When BiInO3 (Pna21) is measured, the volume is 13.99 Å³/atom (diffraction). According to PBEsol, bismuth indate (BiInO3) [Cm, No. 8] has a V/N of 16.0 A^3/atom.
According to HSE12s+SOC, PdAl [P2_13, No. 198] has a V/N of 14.3 A^3/atom.
At the HSEsol level, TiIr4Al5 [P4/mmm, No. 123] shows a V/N of 13.6 A^3/atom.
At the r2SCAN level, Mn4Pd3Cu [P4/mmm] (remark: not the ground state; without LO-TO splitting) shows a highest Γ-point phonon frequency of 229 cm⁻¹.
At the r2SCAN level, AgZn2AlO4 [I-42m, No. 121] shows a harmonic mean of the directional hole effective masses of 2.217 m_e and a highest Γ-point phonon frequency of the simulation cell of 733.2 cm⁻¹.
At the r2SCAN level, Y2S [P4/nmm, No. 129] shows a ρ of 4.500 g/cm^3, a mean nearest-neighbour distance of 2.725 Å, a lattice constant a of 3.916 Å, a lattice parameter c of 10.10 Å and a mean first-shell distance ⟨R⟩ for the Y site of 2.760 Å.
When Ti3Cu (P4/mmm) is measured, the volume is 15.53 Å³/atom (diffraction). According to PBEsol, Ti3Cu [Pm-3n, No. 223] has a V/N of 14.9 A^3/atom.
According to PET-OMat-S (machine-learned potential), YZr4O9 [P1, No. 1] (at 10 GPa) has a lowest zone-center optical phonon frequency (negative if imaginary) of 111.1 cm⁻¹.
At the LDA level, SrTaPt [P4/nmm] shows a density of states within about 0.2 eV of the Fermi energy of 0.740 states/eV per atom.
According to HSE06, MgZn5S2Te4 [P3m1] (at 6 GPa) has a computed energy gap of 1.30 eV.
According to PBEsol, Zr2TiRh9 [P-3m1, No. 164] has an elastic stiffness c33 of 469.3 GPa, an elastic stiffness c44 of 114.2 GPa, a Poisson's ratio νH in the Hill approximation of 0.275, a polycrystalline longitudinal elastic wave velocity vl of 6.150 km/s, a polycrystalline shear wave velocity of 3.428 km/s and a θD from elastic constants of 465.9 K.
According to PBEsol, NiAl4Ge [P4/mmm, No. 123] has a density of states within about 0.2 eV of the Fermi energy of 0.317 states/eV per atom.